Simulation summary

Task: estimate the r²SCAN result for Ga2Ni6Y3 (Im-3m, cubic).
Answer: computed E_gap 0.00 eV

Task: estimate the HSE06 result for In2Cd3S6 (R3, rhombohedral).
Answer: computed E_gap 2.28 eV

Q: What does HSE06 give for AlGeS (Cmcm, orthorhombic)?
A: The computed E_gap is 0.84 eV.

Q: What does HSE06 give for Ti2PbCaO6 (Pmn21, orthorhombic)?
A: The computed E_gap is 2.97 eV.

Q: What does r²SCAN give for Al4CO4 (Cmc21, orthorhombic)?
A: The computed E_gap is 4.34 eV.

Q: What does HSE06 give for V3Si2O8 (P21/c)?
A: The computed E_gap is 0.65 eV.

Q: What does HSE06 give for Al4SiC4 (P63mc, hexagonal)?
A: The computed E_gap is 1.93 eV.
Experimentally, it has a band gap of 2.5 eV (hexagonal wurtzite-type Al4SiC4, phase modulated spectroscopic ellipsometry).

Q: What does r²SCAN give for hexagonal ScMnO3?
A: The computed E_gap is 0.99 eV.

Task: estimate the HSE06 result for AgNbF6 (P42/mcm).
Answer: computed E_gap 4.54 eV

Q: What does HSE06 give for Ti2Pb4Sb2O13 (P1, triclinic)?
A: The computed E_gap is 2.36 eV.

Task: estimate the r2SCAN+rVV10 result for CaLiBr3 (P21/m, monoclinic).
Answer: computed E_gap 5.20 eV

Task: estimate the GW (G₀W₀@HSE06) result for Sr2TeF2 (I4/mmm, tetragonal).
Answer: computed E_gap 4.22 eV

Q: What does HSE06 give for Sc2CsF7 (Cmmm, orthorhombic)?
A: The computed E_gap is 7.97 eV.

Q: What does r²SCAN give for Ni2Fe3 (P4/mmm, tetragonal)?
A: The computed E_gap is 0.00 eV.

Q: What does HSE06 give for MgLi2H4 (Pbam, orthorhombic)?
A: The computed E_gap is 4.56 eV.

Q: What does HSE06 give for K3SbS3 (P213, cubic)?
A: The computed E_gap is 3.55 eV.

Task: estimate the GW (G₀W₀@r2SCAN) result for bixbyite-type Tm2S3 (remark: 4f levels left out).
Answer: computed E_gap 3.87 eV
In the lab, Tm2S3 (cubic) shows a band gap of 2.43 eV.

Q: What does HSE06 give for CaBaP4O12 (P21/c, monoclinic)?
A: The computed E_gap is 7.67 eV.

Q: What does r2SCAN+U give for V2TiO4 (C2/m, monoclinic)?
A: The computed E_gap is 0.00 eV.

Task: estimate the DD-r2SCANH with spin-orbit coupling result for Bi3SbS6 (P21/m, monoclinic).
Answer: computed E_gap 1.25 eV

Task: estimate the r²SCAN result for Li2B12H12 (Fm-3, cubic).
Answer: computed E_gap 5.98 eV

Task: estimate the HSE06 result for Sb3Te2S (P-3m1).
Answer: computed E_gap 0.00 eV

Task: estimate the r2SCAN+rVV10 result for AlBa2H7 (C2/c, monoclinic).
Answer: computed E_gap 3.42 eV

Task: estimate the HSE06 result for RbBSe3 (P21/c).
Answer: computed E_gap 2.53 eV